RPBE gives EuCd2SbAs (P-3m1) (2/2 superlattice) a magnetic moment of 1.4 μB/atom.
r²SCAN predicts that intermetallic CoNiCu (Imm2) has a magnetic moment of 0.9 μB/atom.
PBE gives intermetallic Fe4CoCuNi2 (P4/mmm) (2/2 superlattice) a magnetic moment of 1.7 μB/atom.
PBE predicts that intermetallic Fe2CoNi2 (Cm) has a magnetic moment of 1.6 μB/atom.
PBEsol gives MnFe3Pt2Co2 (Amm2) a magnetic moment of 1.9 μB/atom.
r²SCAN predicts that the strontium europium silicide SrEuSi4 (I-4m2) has a magnetic moment of 1.1 μB/atom.
r²SCAN+rVV10 gives a 2D slab of iron bromide FeBr2 (bilayer, one layer rotated by 180°, Br over deeper-lying Br) a magnetic moment of 1.3 μB/atom.
PBEsol gives LaCeCu2Sn2 (P-6m2) (2 + 2 superlattice) a magnetic moment of 0.1 μB/atom.
MS2 gives CuGeO2 (P3m1) a magnetic moment of 0.1 μB/atom.
PBEsol gives Fe2MnCoPd2Ni2 (Pmmm) (1/1 superlattice) a magnetic moment of 1.5 μB/atom.
LDA gives Heusler Ni2MnIn a magnetic moment of 1.0 μB/atom. In experiments on Ni2MnIn (Fm-3m), the saturation moment per atom is 1.1 μB (powder, ground-state spontaneous magnetisation).
PBE+U predicts that α-MnSO4 has a magnetic moment of 0.8 μB/atom.
PBEsol gives the potassium copper manganese sulfide KCuMnS2 (I-4m2) a magnetic moment of 1.0 μB/atom.
r²SCAN gives intermetallic MnCo2Ni (P3m1) a magnetic moment of 1.9 μB/atom.
r²SCAN gives the hafnium vanadium oxide HfVO4 (I-4m2) a magnetic moment of 0.2 μB/atom.
r²SCAN predicts that intermetallic Fe2CoAg (Pmmm) has a magnetic moment of 1.9 μB/atom.
PBE gives intermetallic MnFeCo6 (Pmm2) (1/1 superlattice) (remark: doubtful) a magnetic moment of 1.0 μB/atom.
PBE gives intermetallic Mn2RhCo (Fm-3m) a magnetic moment of 2.0 μB/atom.
PBE predicts that Fe2CoNiB4 (Pm) (2 + 2 superlattice) has a magnetic moment of 0.2 μB/atom.
LAK gives intermetallic FeCoPdNi (Pmmm) a magnetic moment of 1.5 μB/atom. In experiments on Fe0.25Co0.25Ni0.25Pd0.25 (alloy, Fm-3m), the saturation moment per atom is 1.478 μB (magnetization isotherm at 50 K).
rev-vdW-DF2 predicts that a 2D slab of cobalt bromide CoBr2 (bilayer, one layer rotated by 180°, Br over deeper-lying Br) has a magnetic moment of 1.0 μB/atom.
LDA gives intermetallic RhNiCu (P3m1) a magnetic moment of 0.3 μB/atom.
rev-vdW-DF2 gives a sheet of VTe2 (two layers, turned 180°, Te over V) a magnetic moment of 0.3 μB/atom.
TPSS predicts that CrS2 (I-42d) has a magnetic moment of 0.7 μB/atom.